PET-OMAD-S (machine-learned potential) gives α-BIBO a V/N of 11.6 A^3/atom. As measured, it has a volume of 11.13 Å³/atom (diffraction).

BEEF-vdW gives Ga4N3Sb (P3m1) a V/N of 16.4 A^3/atom.

PET-OMat-S (machine-learned potential) predicts that Pd4S (P-421c) (+1.2% uniaxial strain along [100]) has a V/N of 15.2 A^3/atom.

r2SCAN+SOC gives CaPdP (P63/mmc) a V/N of 19.9 A^3/atom.

PET-OMat-S (machine-learned potential) predicts that monoclinic Br2Ca4STe (P2/m) has a V/N of 28.1 A^3/atom.

r2SCAN+SOC predicts that Nb3Zn2 (I4/mmm) has a V/N of 16.8 A^3/atom.

Stillinger-Weber (force field) gives Zn5SSe3Te (R3m) a V/N of 23.5 A^3/atom.

HSE06 hybrid DFT predicts that tetragonal ordered Cd1.5Zn0.5In (P4/mmm) has a V/N of 22.6 A^3/atom.

r2SCAN meta-GGA gives TiW2TaSi4 (Pmm2) a V/N of 15.1 A^3/atom.

GGA-PBEsol gives HfNbC2 (R-3m) a V/N of 11.6 A^3/atom.

rVV10 predicts that CaZnAsI (R-3m) has a V/N of 28.0 A^3/atom.

HSE06 hybrid DFT gives Ga3NAs2 (P3m1) (+2.4% biaxial strain in the (10-10) plane) a V/N of 19.4 A^3/atom.